Formula, Symmetry, System, Method, Remark, Result, observed
3R-GaSe, -, -, DD-r²SCANH, -, calculated largest energy gap near the Fermi level 2.228 eV; calculated ε(lowest unoccupied) − ε(highest occupied) 2.228 eV, band gap 2.0 eV
BeTl2GeTe4, I-42m, "Bi substituting for Be, 1 in 4", HSE06, -, calculated largest energy gap near the Fermi level 0.504 eV; calculated ε(lowest unoccupied) − ε(highest occupied) 0.000 eV, -
Al4Sb3P, P-43m, "neutral point defect V_Al, 32-atom supercell", LDA, "doubtful: the moment doesn't fit the electron count, so bands are partly filled on this k-mesh", calculated largest energy gap near the Fermi level 0.543 eV; calculated ε(lowest unoccupied) − ε(highest occupied) 0.000 eV, -
Mg4SSe3, Pmn21, -, LDA, -, calculated largest energy gap near the Fermi level 2.581 eV; calculated ε(lowest unoccupied) − ε(highest occupied) 2.581 eV, -
InYSe2, R-3m, "neutral point defect H_i, 28-atom supercell", HSE06, -, calculated largest energy gap near the Fermi level 1.180 eV; calculated ε(lowest unoccupied) − ε(highest occupied) 0.000 eV, -
spinel CdIn2O4, Fd-3m, "Cu substituting for In, 1 in 8", N12-SX, -, calculated largest energy gap near the Fermi level 2.257 eV; calculated ε(lowest unoccupied) − ε(highest occupied) 2.257 eV; total spin magnetic moment of the cell 2 μB; maximum site-projected spin moment 1.033 μB, -
Sc2S3, R-3, "neutral point defect V_Sc (site 3 of 3), 30-atom supercell", DD-PBE0, "doubtful: a hybrid seldom loses a moment, so this one has probably kept a false state from its start", calculated largest energy gap near the Fermi level 1.727 eV; calculated ε(lowest unoccupied) − ε(highest occupied) 0.000 eV; total spin magnetic moment of the cell 0.000 μB; maximum site-projected spin moment 0.000 μB, undoped Sc2S3 (Fddd): band gap 2.8 eV
NiBaSe2O8, R-3, "point defect N_O (3-fold site), 1-in-32 replacement", DD-RSH-CAM, -, calculated largest energy gap near the Fermi level 5.196 eV; calculated ε(lowest unoccupied) − ε(highest occupied) 5.196 eV; total spin magnetic moment of the cell 9 μB; maximum site-projected spin moment 1.867 μB, -